First-principles data

corundum-type Ti2O3 (R-3c, rhombohedral)
functional: PBE0
calculated min. direct gap: 2.63 eV

FeGe(OH)6 (P1)
functional: vdW-DF-cx
calculated min. direct gap: 0.14 eV

monoclinic K2Sn2S5 (C2/c, monoclinic), at the r2SCAN+rVV10 geometry
functional: PBE0
calculated min. direct gap: 3.28 eV

α-SeO2
functional: HSEsol
calculated min. direct gap: 5.47 eV

antifluorite K2Se (Fm-3m), on the r2SCAN+rVV10 structure
functional: G₀W₀@r²SCAN
calculated min. direct gap: 4.20 eV

α-TeO2
functional: vdW-DF2
calculated min. direct gap: 2.84 eV
experiment: smallest direct gap = 3.79 eV (alpha-TeO2 (paratellurite), powder, diffuse reflectance spectroscopy)

MnGeAs2 (I-42d), on the r2SCAN structure
functional: G₀W₀@HSE06
calculated min. direct gap: 2.01 eV

tetragonal Ba4Ga4SnSe12 (P-421c, tetragonal), at the r2SCAN+rVV10 geometry
functional: DD-r²SCANH with spin-orbit coupling
calculated min. direct gap: 2.75 eV
experiment: band gap = 2.16 eV (tetragonal)

calomel (HgCl)
functional: HSE06+D3
calculated min. direct gap: 4.07 eV

CdI2-type MnI2
functional: r2SCAN
calculated min. direct gap: 2.61 eV
experiment: MnI2 (P-3m1): band gap = 4.4 eV (film, 1 layer, scanning tunnelling microscopy and spectroscopy)

tetragonal CuFeSe2 (P-42m, tetragonal), using the r²SCAN-relaxed structure
functional: PBE0
calculated min. direct gap: 2.28 eV

cubic CsPbCl3, at the r2SCAN+rVV10 geometry
functional: G₀W₀@r²SCAN, plus r²SCAN's shift by spin-orbit coupling
calculated min. direct gap: 2.51 eV

NH4Cl phase III
functional: BLYP
calculated min. direct gap: 4.64 eV

cubic Ag2MoO4 (Fd-3m, cubic), using the r²SCAN-relaxed structure
functional: LC-ωPBE
calculated min. direct gap: 9.05 eV
experiment: optical gap = 3.38 eV (the highest of five samples, the lowest being 3.30 eV, at an unstated temperature, by diffuse reflectance, on a powder)

orthorhombic KNb3O8 (Cmcm, orthorhombic)
functional: HSEsol
calculated min. direct gap: 4.30 eV

perite PbBiO2Cl, using the r²SCAN-relaxed structure
functional: G₀W₀@r²SCAN, plus r²SCAN's shift by spin-orbit coupling
calculated min. direct gap: 3.34 eV
experiment: optical gap = 2.45 eV (at an unstated temperature, by diffuse reflectance, on a powder)